First-principles data

DFT (r2SCAN) predicts that barium ruthenium trioxide (BaRuO3) in P6_3mc (-1.5% biaxial strain in the (10-10) plane) has a near-Fermi-level density of states (DOS, window half-width ≈ 0.2 eV) of 0.712 states/eV per atom, a total energy per atom referenced to zero strain of 4.381 meV per atom and an average of the two in-plane principal stresses (tension taken as positive) of -2.902 GPa.

rVV10 gives C10H9N3 in P-1 (at 0.5 GPa) a mean atomic volume of 9.4 Å³ per atom. As measured, C10H9N3 (P-1) at ambient pressure has a volume of 10.40 Å³/atom (200 K, diffraction).

rMGGAC gives Pb3Sn2S2Te3 in R3m a calculated E_gap of 0.48 eV.

DFT (r2SCAN) predicts that AgCd2GaO4 in Ama2 has a mean atomic volume of 15.0 Å³ per atom.

DFT (r2SCAN) predicts that LiH2OCl in Pmma has a mean atomic volume of 11.0 Å³ per atom. When LiH2OCl (Cmcm) is measured, the volume is 11.10 Å³/atom (diffraction).

hybrid DFT (HSE06) predicts that K2SI3Br3 in Fmm2 (+0.8% biaxial strain in the (001) plane) has a lattice constant a of 10.80 angstrom, a lattice constant b of 11.08 angstrom, a unit-cell edge length c of 10.88 angstrom, a density of 3.728 g/cm³, a ⟨dNN⟩ of 2.851 angstrom and a distance from iodine to the closest atom in its first coordination shell of 2.647 angstrom.

WC predicts that CaScMn2Ge2 in P-3m1 (spins parallel) has a near-Fermi-level density of states (DOS, window half-width ≈ 0.4 eV) of 0.852 states/eV per atom, a spin polarisation near the Fermi level of -48.28 % and a largest local magnetic moment (spin contribution) of 2.916 μ_B.

DFT (LDA) predicts that carbon bisulfide (CS2) in Cmce (remark: doubtful: it relaxed to a cell whose proportions differ from the given one's by over 8%) has a hole conductivity effective mass (directional harmonic mean) of 0.926 m0.

DFT (r2SCAN) gives NaAc2OsSe6 in Fm-3m a near-Fermi-level density of states (DOS, window half-width ≈ 0.2 eV) of 0.922 states/eV per atom.

DFT (r2SCAN) predicts that NbCoNi2Al4 in P4/mmm has a net spin moment of 0.18 Bohr magnetons per atom.

hybrid DFT (HSE06) gives CdHfPd2 in Fm-3m (remark: without LO-TO splitting) a maximum zone-center phonon frequency (no LO-TO splitting) of 157 1/cm.

hybrid DFT (HSE06) gives Ga3Al3Sb2PAs3 in Cm (+3% uniaxial strain along [100]) a calculated E_gap of 1.49 eV.